Calculated properties

compound  symmetry  system  method  remark  result  expt.
triclinic Ga<sub>6</sub>Al<sub>15</sub>Si<sub>2</sub>P<sub>19</sub>  P1, No. 1  far pair  PBEsol  doubtful  net μ<sub>spin</sub> per cell 0.500 μB; max. atomic spin moment m<sub>s</sub> 0.059 μB  -
orthorhombic Hf<sub>2</sub>WIrO<sub>8</sub>  Cmm2, No. 35  neutral Hf vacancy (V<sub>Hf</sub>) (site 2 of 2), 24-atom cell, from the pure elements  PET-MAD-S 1.6 (machine-learned potential)  -  E<sub>f</sub> 7.91 eV  -
LaHfNbN3  P21/m  (100) surface, 16.7 Å film  HSE03  -  workfunction 3.10 eV  -
LiScF4  I41/a  O substituting for F, 1 in 16  SCAN+rVV10  -  net μ<sub>spin</sub> per cell 1 μB; max. atomic spin moment m<sub>s</sub> 0.744 μB  -
(10-10) rhombohedral ordered PbSnS<sub>1.5</sub>Se<sub>0.5</sub> surface  R-3m, No. 166  3.6 Å film  r2SCAN  -  calculated minimum vertical band gap 0.677 eV  -
TiTaNb2N4  P4mm  (110) surface, 8.6 Å film  r2SCAN+D3(BJ)-ATM  -  surface energy σ 1.61 J m-2  -
rhombohedral Pt<sub>6</sub>Ga<sub>8</sub>Si  R-3, No. 148  -  N12  -  density of states N(E) averaged over approximately E<sub>F</sub> ± 0.4 eV 0.227 states/eV per atom  -
monoclinic TaSe<sub>3</sub>  P2<sub>1</sub>/m, No. 11  -  r2SCAN+D3(BJ)  -  average layer spacing d<sub>avg</sub> 8.143 Å  -
trigonal Ge<sub>3</sub>SeTe<sub>2</sub>  P3m1, No. 156  -  r2SCAN  -  electron effective mass m* 0.23 m_0  -
Rb2PdH4  P42/mnm  (100) surface, 11.6 Å film  HISS  doubtful: it includes the strain energy of another functional's geometry  surface energy σ 0.19 J m-2  -
(1 0 0) tetragonal BaZrIr surface  P4/nmm, No. 129  11.7 Å film  r2SCAN  -  density of states N(E) averaged over approximately E<sub>F</sub> ± 0.2 eV 1.164 states/eV per atom  -
trigonal AlNbCN  P3m1, No. 156  -  r2SCAN  -  a-axis lattice constant 3.237 Å; length of lattice vector c 5.530 Å; crystallographic density D<sub>x</sub> 4.827 g/cm3; mean NN distance 1.990 Å; smallest interatomic separation 1.955 Å  -
quadruple perovskite YFe<sub>4</sub>Cu<sub>3</sub>O<sub>12</sub>  Im-3, No. 204  -  r2SCAN  doubtful  a-axis lattice constant 7.281 Å  a = 7.308 Å (300 K, diffraction)
trigonal ordered Hf<sub>0.5</sub>Ti<sub>0.5</sub>N  P-3m1, No. 164  -  PET-MAD-S 1.6 (machine-learned potential)  -  enthalpy of formation -1.93 eV per atom  -
(1 1 0) tetragonal TiMnRh<sub>2</sub> surface  P4/mmm, No. 123  4.3 Å film  PBEsol  -  calculated band gap E<sub>g</sub> 0.00 eV  -
(1 0 0) tetragonal Hf<sub>4</sub>AlP surface  I422, No. 97  9.8 Å film  PBEsol  -  density of states N(E) averaged over approximately E<sub>F</sub> ± 0.2 eV 0.669 states/eV per atom  -
Mn2FeB2  P4/mbm  S substituting for B, 25% S  r2SCAN  -  a-axis lattice constant 5.649 Å; length of lattice vector c 3.131 Å; average distance from the dopant site to its nearest neighbor 2.069 Å; ΔV/V (per-atom volumes) 11.90 %  -
monoclinic ordered In<sub>0.5</sub>Ga<sub>0.5</sub>AlO<sub>3</sub>  C2/c, No. 15  -  r2SCAN+D3(BJ)-ATM  -  mean atomic volume 11.5 Å3/atom  -
(11-20) rhombohedral Sr<sub>3</sub>Ni<sub>3</sub>Ga<sub>4</sub> surface  R3m, No. 160  15.4 Å film  r2SCAN+rVV10  -  workfunction 3.02 eV  -
(0 1 0) orthorhombic ordered Cd<sub>0.5</sub>Zn<sub>0.5</sub>O surface  Pna2<sub>1</sub>, No. 33  6.9 Å film  LDA  doubtful: it includes the strain energy of another functional's geometry  surface energy σ 1.07 J m-2  -
(1 0 0) orthorhombic MnAlGe surface  Pnma, No. 62  9.3 Å film  r2SCAN  -  net spin moment 0.95 μB per atom  -
orthorhombic Cs<sub>2</sub>ZnSi  Cmcm, No. 63  -  PET-MAD-S 1.6 (machine-learned potential)  -  mean atomic volume 37.8 Å3/atom  -
tetragonal TaVO<sub>5</sub>  P4/n, No. 85  Mo on the Ta site (Mo<sub>Ta</sub>), 1 in 4  HLE17  -  calculated largest spacing between adjacent energy levels near the Fermi level 1.104 eV; calculated energy gap between occupied and unoccupied states 0.357 eV  -
(0 0 1) tetragonal Rh<sub>8</sub>Sn surface  I4/mmm, No. 139  7.7 Å film  r2SCAN  -  density of states N(E) averaged over approximately E<sub>F</sub> ± 0.2 eV 1.669 states/eV per atom  -